First-principles data

When Li8PbO6 (R-3) is measured, the volume is 9.24 Å³/atom (diffraction). According to DFT-PBE, Li<sub>8</sub>PbO<sub>6</sub> (octalithium plumbate) (R-3, rhombohedral) has a volume of 10 Å³ per atom.
At the DFT-PBE level, ordered NiGe<sub>0.25</sub>Si<sub>0.75</sub> (R3, rhombohedral) (+0.5% (0001) biaxial strain) shows a density of states within about 0.2 eV of the Fermi level of 0.361 states/eV per atom, an energy relative to the unstrained cell of 0.390 meV/atom and a mean in-plane stress, positive in tension of 1.150 GPa.
According to DFT-PBE, FeMnPt (P3m1, trigonal) (remark: not the ground state) has a formation energy of -0.1 eV per atom.
At the rev-vdW-DF2 level, MgO<sub>2</sub>Pb (P4/nmm, tetragonal) shows a formation energy of -1.9 eV per atom.